DFT results

ordered Cd0.25Zn0.75O (P3m1, trigonal), +4.5% uniaxial strain along [0001] | DFT (LDA) | V/N: 12.6 Å3/atom
Sr2OBr2 (Cmmm) | DFT (r2SCAN) | V/N: 26.7 Å3/atom
gold antimonide Au3Sb (P-6m2, hexagonal) | DFT (r2SCAN) (remark: doubtful: it includes the strain energy of another functional's geometry) | formation enthalpy: 0.19 eV/atom
strontium calcium titanium oxide SrCaTi2O6 (Imm2, orthorhombic) | DFT (PBE) | V/N: 12.0 Å3/atom
bcc W | DFT (PBE) | unit-cell edge length a: 3.186 Å | mass per unit volume: 18.88 g/cc | average nearest-neighbor distance: 2.759 Å [experiment: a = 3.16 Å (bcc, pyrolytic deposit), density = 19.27 g/cm³ (bcc)]
ScGaP2O8 (P-4, tetragonal), +2% biaxial strain in the (001) plane, other dimensions held | DFT (PBEsol) | calculated Eg: 4.95 eV
Cs2SnSe3 (C2/m) | DFT (r2SCAN) | formation enthalpy: -1.11 eV/atom
Zr3TiNb2N6 (Pm), +1% uniaxial strain along [100] | DFT (PBE) | unit-cell edge length a: 5.552 Å | b lattice parameter: 3.157 Å | unit-cell edge length c: 7.766 Å | mass per unit volume: 7.213 g/cc | average nearest-neighbor distance: 2.201 Å | shortest N nearest-neighbour distance: 2.152 Å
yttrium scandium gallium nitride Y2ScGaN4 (R-3m, rhombohedral) | DFT (LDA) | V/N: 12.0 Å3/atom
PbMgSSe (R3m, rhombohedral) | PET-OMAD-S (machine-learned potential) (remark: without LO-TO splitting) | top zone-centre optical mode: 332 1/cm
scandium indium aluminum nitride Sc2InAl3N6 (Cm, monoclinic), -4.5% biaxial strain in the (001) plane | DFT (r2SCAN) (remark: doubtful) | direction-averaged hole mass mh (harmonic mean): 0.814 m_0
La2FeAlO6 (Fm-3m) | SevenNet-l3i5 (machine-learned potential) | bulk modulus K: 103 GPa
thallium bismuth sulfide TlBiS2 (R-3m, rhombohedral), -1.2% uniaxial strain along [11-20] | PET-OMat-S (machine-learned potential) | V/N: 27.6 Å3/atom [experiment: unstrained TlBiS2 (R-3m): volume = 26.59 Å³/atom (295 K, diffraction)]
magnesium indium hafnium oxide MgIn2HfO6 (P-3m1, trigonal), +2.25% uniaxial strain along [11-20] | DFT (PBEsol) | energy difference ΔE with respect to the unstrained lattice: 2.300 meV/atom | axial stress under uniaxial loading (tensile positive): 2.626 GPa
EuSnO2Cl2 (P4mm) | MACE-MPA-0 (machine-learned potential) | formation enthalpy: -1.94 eV/atom
titanium gallium aluminum antimonide TiGaAl2Sb4 (P-4m2, tetragonal) | hybrid DFT (HSE06) | maximum site-projected spin moment: 0.907 μ_B
MgCuO2 (R-3m) | HSE03 | net magnetic moment μ: 0.25 μ_B/atom
In3AlN3As (Pmmm, orthorhombic) | DFT (PBE) | formation enthalpy: 0.27 eV/atom
SbAuNiSn (P3m1, trigonal) | DFT (PBE) | in-plane ρ0 × λ (⊥ c): 9.947 10⁻¹⁶ Ω m² | ρλ along the c-axis: 16.94 10⁻¹⁶ Ω m²
SnSi7Ge8 (Pm), +2% biaxial strain in the (100) plane | DFT (PBEsol) (remark: doubtful: the gap is so narrow that the bands may be crossed or inverted) | calculated Eg: 0.11 eV
Al (Fm-3m, cubic) | DFT (LDA) | elastic modulus C44: 37.95 GPa [experiment: C44 = 28.5 GPa (cubic, single crystal, 298 K)]
magnesium cadmium zinc oxide MgCdZn4O6 (Cm, monoclinic) | DFT (PBE) | electron effective mass: 0.16 m_0
AgNiAsCl (R3m, rhombohedral), +0.75% biaxial strain in the (0001) plane | PET-MAD-S 1.6 (machine-learned potential) | V/N: 18.3 Å3/atom
α-cristobalite SiO2 (P41212, tetragonal), at 6 GPa | DFT (PBE) | direction-averaged hole mass mh (harmonic mean): 1.786 m_0
intermetallic NiRu (R-3m, rhombohedral), +3.6% biaxial strain in the (0001) plane | DFT (PBEsol) | relative change in the (0001) interplanar spacing: -2.006 %
CaGa2P2 (P63/mmc), at 1 GPa | DFT (LDA) | V/N: 19.8 Å3/atom
intermetallic MnCoNi2 (Pmmm, orthorhombic), -1% uniaxial strain along [100] | DFT (PBEsol) | V/N: 10.6 Å3/atom
intermetallic ThRu2Pb2 (I4/mmm, tetragonal) | MS2 | V/N: 22.2 Å3/atom
InN (F-43m) | hybrid DFT (HSE06) | calculated minimum vertical band gap: 0.543 eV [experiment: band gap = 0.61 eV (zincblende, direct)]
ZrPbGeSiO8 (P2, monoclinic) | mBJ | electron effective mass: 0.49 m_0
tantalum titanium silicide TaTi3Si4 (Pmmm, orthorhombic), +3% biaxial strain in the (001) plane | DFT (PBEsol) | V/N: 14.9 Å3/atom
barium antimonide BaSb2 (P21/m, monoclinic), +2.4% uniaxial strain along [001] | DFT (PBEsol) | energy difference ΔE with respect to the unstrained lattice: 1.329 meV/atom | axial stress under uniaxial loading (tensile positive): 0.492 GPa